DFT results

With MS-B86bl, we obtain for Nb3Cr3Ge2 (R32) a D(E) averaged from about 0.2 eV below to about 0.2 eV above E_F of 0.506 states/eV per atom.
Calculations on WNb3S7Te (Pm) (-2.4% biaxial strain in the (001) plane) with v2-sregTM yield a D(E) averaged from about 0.4 eV below to about 0.4 eV above E_F of 0.621 states/eV per atom.
Calculations on C₉H₉NO₂ (P1̄) (+2.4% biaxial strain in the (001) plane) with r²SCAN+D3(BJ) yield a mean atomic volume of 9 Å³/atom. Experiment gives unstrained C9H9NO2 (P-1) a volume of 9.20 Å³/atom (150 K, diffraction).
Calculations on Cu1 Mn1 Na1 Se2 (Cm) with r2SCAN yield a net spin moment of 0.0 μ_B/atom.